Simulation summary

compound; symmetry; system; observed; functional; remark; result
cubic cesium hexabromohafnate; -; -; -; r2SCAN+rVV10+SOC; -; calculated direct band gap 3.452 eV
BiCa(10-10); P63/mmc, No. 194; 16.8 Å slab; -; PBEsol; doubtful; WF 2.9 eV
Rh2Ca2Sb(100); C2/c, No. 15; 14.4 Å slab; -; HSE06; -; calculated E_gap 0.0 eV
TiZrAs(100); I4/mmm, No. 139; 5.6 Å slab; -; HISS; -; WF 3.7 eV
IrO2; -; (100) film, about 9 Å thick; -; LDA; -; density of states within about 0.2 eV of the Fermi energy 0.660 states/eV per atom
Ta2Ru3IrAl2; P4mm; (110) surface, 4.3 Å film; -; r2SCAN; -; E_surf 2.3 J m⁻²
Al7GaP4As4; P1, No. 1; -; -; GLLB-SC; -; "calculated widest DOS gap near the Fermi level E_F 2.430 eV; calculated E_LUMO − E_HOMO 2.430 eV"
Tl4SSe; P-1; -; -; HSE06; doubtful: it relaxed to a cell whose proportions differ from the given one's by over 8%; calculated E_gap 0.2 eV
CoTiSi; P-62m, No. 189; hafnium substituting for titanium, 1/9 substitution; -; HSE06; doubtful: it includes the strain energy of another functional's geometry; substitutional energy 0.2 eV
ZnHfMg(100); P4/nmm, No. 129; 9.6 Å slab; -; r2SCAN; -; "average nearest-neighbor distance 2.804 Å; film thickness (nucleus to nucleus) 8.394 Å; minimum interatomic distance 2.725 Å"
Sc5Co4Sn; P4/mmm; -; -; r2SCAN; doubtful: it relaxed to a cell whose proportions differ from the given one's by over 8%; bulk modulus B 93 GPa
GaPd3Pt12; P4/mmm, No. 123; neutral palladium-on-platinum antisite defect (site 4 of 5), 32-atom simulation cell, with respect to the elemental phases; -; r2SCAN+SOC; doubtful: it includes the strain energy of another functional's geometry; E_form -0.1 eV
Hg4MgSeTe4(010); Imm2, No. 44; 4.6 Å slab; -; LDA; doubtful: it includes the strain energy of another functional's geometry; E_surf 0.3 J m⁻²
Mn2LiNa3Br4Cl4; Pm, No. 6; -; -; r2SCANh; -; largest local spin magnetic moment μ_spin 4.573 μ_B
AuSrP; Pmmm, No. 47; tellurium substituting for phosphorus, 12.5% Te-doped; -; r2SCAN; -; density of states within about 0.4 eV of the Fermi energy 0.207 states/eV per atom
NbLaCa2O6; Pc, No. 7; selenium substituting for oxygen (site 6 of 6), 1/24 substitution; -; r2SCAN; -; substitutional energy 4.0 eV
Cr3V; P4/mmm, No. 123; neutral chromium vacancy (next to 8 Cr), 32-atom simulation cell; -; HISS; -; density of states within about 0.4 eV of the Fermi energy 0.452 states/eV per atom
CuLuAs2; P4/nmm, No. 129; -; -; r2SCAN; -; density of states within about 0.2 eV of the Fermi energy 0.190 states/eV per atom
BiMoF6; R-3, No. 148; -; -; r2SCAN+rVV10; -; largest local spin magnetic moment μ_spin 1.979 μ_B
Sn2CoZr6; P-62m, No. 189; -; -; MS-B86bl; -; density of states within about 0.4 eV of the Fermi energy 1.034 states/eV per atom
GaAl6P6As; R3m; neutral As-on-P antisite (site 6 of 6), 42-atom cell; -; r2SCAN; -; "average outward displacement of the defect's nearest neighbors 0.057 Å; maximum atomic displacement in the host lattice 0.059 Å"
Al4ScN5; I-4m2, No. 119; -; Sc0.20Al0.80N (wurtzite, P63mc): band gap = 5.4 eV (film, optical absorption); PBEsol+SOC; -; "calculated widest DOS gap near the Fermi level E_F 2.525 eV; calculated E_LUMO − E_HOMO 2.525 eV"
V2GaC; P63/mmc; (11-20) surface, 4.4 Å film; -; GAM; -; WF 4.0 eV
K2ScBiTe4; P2/m; Sn substituting for Bi, 1 in 4; -; LDA; doubtful: it includes the strain energy of another functional's geometry; substitutional energy 0.3 eV